DFT results

Task: estimate the r2SCAN result for Sr2PdPt4Sn3 [P-4m2, #115].
Answer: Pd quadrupolar coupling constant CQ (absolute value) 34.5 MHz and frequency of the uppermost Pd NQR line 10.4 MHz

Q: What does r²SCAN+U+rVV10 give for Co(SO4)2 [C2/m, #12]?
A: The S quadrupolar coupling constant CQ (absolute value) is 8.43 MHz and the frequency of the uppermost S NQR line is 4.22 MHz.

Q: What does r2SCAN give for KTlBaF6 [P-31c, #163]?
A: The energy separation between the two highest valence bands is 0.00 eV.

Q: What does r2SCAN give for La6Mg23Bi [Fm-3m]?
A: The 450 nm reflectance is 61 %, the 550 nm reflectance is 66 %, the 633 nm reflectance is 67 % and the 650 nm reflectance is 66 %.

Task: estimate the r2SCAN result for monoclinic BaCO3.
Answer: Ba-site Vzz 4.97 ×10²¹ V/m², asymmetry parameter of the electric field gradient at Ba 0.80, Ba quadrupolar coupling constant CQ (absolute value) 28.4 MHz, frequency of the uppermost Ba NQR line 15.6 MHz, C-site Vzz 3.02 ×10²¹ V/m² and asymmetry parameter of the electric field gradient at C 0.02
As measured, BaCO3 (Pnma) has a field gradient asymmetry of 0.33 (for Ba, by nuclear magnetic resonance) and a quadrupole coupling of 17.4 MHz (for Ba, for ¹³⁷Ba, by nuclear magnetic resonance).

Task: estimate the r²SCAN+rVV10 result for Cd2NpI8 [C2/m, #12].
Answer: formation energy from the elements -0.8 eV per atom

Task: estimate the r2SCAN result for scheelite-type YVO4.
Answer: hole eff. mass (ab plane) 2.3 m₀ and mh* along c 9.8 m₀

Task: estimate the r²SCAN+U result for Fe3(HPO4)4·4H2O [P21/c, #14].
Answer: formation energy from the elements -1.7 eV per atom

Task: estimate the HSE06 result for Cs2Ge2S5 [C2/c, #15].
Answer: theoretical Eg (direct) 3.69 eV and theoretical SOC-corrected band gap 3.68 eV

Q: What does r2SCAN give for Cs3K2TlF6 [C2/m]?
A: The ΔE_hull is 32 meV per atom, the atomisation energy per atom is 3.61 eV per atom, the density is 4.74 g/cc and the E_form (SOC) is -2.675 eV per atom.

Task: estimate the r²SCAN+rVV10 result for Cs2CeY2S6 [C2/m].
Answer: energy separation between the two highest valence bands 0.00 eV

Q: What does r²SCAN+rVV10 give for C14H14N2NiO5S2 [P-1, #2]?
A: The Ni-site Vzz is -5.44 ×10²¹ V/m², the asymmetry parameter of the electric field gradient at Ni is 0.59, the Ni quadrupolar coupling constant CQ (absolute value) is 21.3 MHz and the frequency of the uppermost Ni NQR line is 11.3 MHz.